Within PBEsol, the (100) surface plane of RuNiAl3 in I4mm (6.1 Å slab) is found to have a theoretical band gap of 0.00 eV.

Within LDA, the (010) surface plane of Hg2Zn3S4Se in Imm2 (5.9 Å slab) is found to have a theoretical band gap of 1.07 eV.

Within PBEsol, the (11-20) surface plane of InGaAlAs3 in P3m1 (6.2 Å slab) is found to have a theoretical band gap of 0.29 eV.

GaS in Pnnm was studied in PBEsol, where its theoretical band gap equals 2.01 eV. Experiment gives GaS (2H beta layered hexagonal, P63/mmc) a band gap of 2.58 eV (300 K, optical absorption).

Within MS2, the (010) surface plane of CsRbSiBrI5 in Imm2 (7.9 Å slab) is found to have a theoretical band gap of 1.15 eV.

Hf2SiGeO8 in Immm was studied in HSE06@PBE, where its theoretical band gap equals 3.48 eV.

Within HSE06@PBE, the (0001) surface plane of alpha-Ga2O3 (9.0 Å slab) is found to have a theoretical band gap of 4.62 eV. Experiment gives bulk Ga2O3 (α, corundum, R-3c) a band gap of 5.1 eV.

The (10-10) surface plane of wurtzite BN (4.4 Å slab) was studied in HSE06@PBE, where its theoretical band gap equals 5.53 eV. In the lab, bulk BN (phase not stated) shows a band gap of 6.0 eV (indirect).